Simulation summary

Y2O2(SeO3) (P2_1/m) was studied in HSE06, where its calculated band-gap energy equals 5.7 eV. Within r2SCAN, a NaAc4AsTe4(0001) slab (R-3m) is found to have a surface energy of 0.3 J m⁻². Within PBE, a Ba2Rh(041) slab (Cmcm) is found to have a work function φ of 2.3 eV. The (0001) surface of CsCaP (R-3m) was studied in r²SCAN+rVV10, where its surface energy equals 0.1 J m⁻². K2ZnH4 (P2_1/m) (no spin) was studied in r²SCAN+rVV10, where its cell volume per atom equals 17 Å3/atom. ordered CsI0.25Br0.75 (P4/mmm) was studied in r²SCAN+rVV10, where its crystal density equals 4.58 g/cm^3, its ΔE vs. competing phases equals 9 meV atom⁻¹ and its crystal binding energy relative to isolated atoms equals 3.11 eV/atom. CsAcMo2O8 (I-4) was studied in r2SCAN, where its E_f equals -2.6 eV/atom. Within r2SCAN, AcAlO3 (P63/mmc) is found to have a cell volume per atom of 12 Å3/atom. InSn2TaO8 (C2/c) was studied in r2SCAN, where its total magnetic moment per atom equals 0.0 Bohr magnetons per atom. LiCaBi (Pnma) was studied in r2SCAN, where its calculated smallest direct gap equals 0.93 eV. Within r²SCAN+rVV10, Cu2B3N3I2 (P321) is found to have a cell volume per atom of 17 Å3/atom. The (111) surface of Cs2AgBiCl6 double perovskite (Fm-3m) was studied in vdW-DF3-opt2, where its VBM depth below vacuum equals 5.5 eV. Measurements on Cs2AgBiCl6 (Fm-3m) find an ionisation energy of 6 eV (film, UPS). Within r2SCAN, AcPd2In (Pnma) is found to have a cell volume per atom of 23 Å3/atom. SiC: 4H-SiC with 2 C and 1 O added, and 1 Si removed, in charge state −1, structure d1a832 was studied in PBEsol, where its energy relative to the starting structure equals -14.68 eV. an ordered Ga0.5Al0.5(0001) slab (P3m1) was studied in r²SCAN+rVV10, where its surface energy equals 0.6 J m⁻². Cs2LiScBr6 (P-6m2) was studied in r²SCAN+rVV10, where its crystal density equals 4.09 g/cm^3, its ΔE vs. competing phases equals 37 meV atom⁻¹ and its crystal binding energy relative to isolated atoms equals 3.62 eV/atom. Within r²SCAN+D4, Li3OI (Cmcm) is found to have a total magnetic moment per atom of 0.0 Bohr magnetons per atom. a KPbOF(001) slab (P4/nmm) was studied in r²SCAN+rVV10, where its VBM depth below vacuum (semi-local functional) equals 4.89 eV and its semi-local DFT electron affinity (EA) equals 1.61 eV. Within r2SCAN, Ni2ZrAl (P6_3/mmc) (no spin) is found to have a crystal density of 6.80 g/cm^3, a crystal binding energy relative to isolated atoms of 5.26 eV/atom and a total density of states (TDOS) at EF of 0.789 per eV per atom. Within r2SCAN, a BaAg(101) slab (Pnma) is found to have a surface energy of 0.5 J m⁻². GaAs doped to 10^16.4 cm⁻³ with beryllium, grown at 500 °C in 10^−1 bar of hydrogen with the anion chemical potential a fraction 0.8 of the way from the anion-poor to the anion-rich limit, and subsequently annealed at 400 °C was studied in r²SCAN, where its log₁₀ of the hole density in cm⁻³ equals 16.39 and its supersaturation (μ − μ_sat) equals -1.01 eV. Within r2SCAN, In(OH)2F (Cc) is found to have a crystal density of 4.37 g/cm^3 and a crystal binding energy relative to isolated atoms of 3.94 eV/atom. Within r2SCAN, ScCo6P4 (P-6m2) is found to have a crystal density of 6.99 g/cm^3, a crystal binding energy relative to isolated atoms of 4.89 eV/atom and a total density of states (TDOS) at EF of 0.07 per eV per atom. Within LDA, the Ir–GaP(110) junction with 2 ML of AlP inserted at the interface is found to have an energy barrier for electrons of 1.68 eV, a log10 of the mid-gap state density of 13.42 per eV and cm² and a work of separation W_sep of 2.42 J m⁻². Within r2SCAN, Ni2In3 (P-3m1) is found to have a total magnetic moment per atom of 0.0 Bohr magnetons per atom. Within PBE, a CsRu2As2(001) slab (I4/mmm) is found to have a work function φ of 1.2 eV. Within r²SCAN, with faces that a learned potential relaxed and DFT didn't, LaYSiI (P3m1) (face: (0 0 1)) is found to have a formation energy of a 5 nm nanoparticle from MLIP-relaxed slabs (no DFT relaxation) of -0.848 eV/atom. UMg2Pt2 (I4/mmm) was studied in r2SCAN, where its calculated band-gap energy equals 0.0 eV. Within r2SCAN, Ag3O (P63/m) is found to have a total magnetic moment per atom of 0.0 Bohr magnetons per atom. Within r²SCAN+rVV10, CaThIr (Cmcm) is found to have a total magnetic moment per atom of 0.0 Bohr magnetons per atom. Within LDA, the Pt-first type-A CoSi2 contact to 3 × 10²⁰ cm⁻³ doped Si with 1/3 monolayer of Sb in atomic plane 0 is found to have a work of separation W_sep of 2.62 J m⁻², a depth of the Fermi level in the slab's own bands of 0.00 eV, a log₁₀ of the contact resistivity for n-type doping of -9.15 Ω cm² and a log₁₀ of the contact resistivity for p-type doping of -8.97 Ω cm². La(OH)2Cl (P2_1/m) was studied in r2SCAN, where its electronic dielectric permittivity εel (r2SCAN meta-GGA) equals 3.36.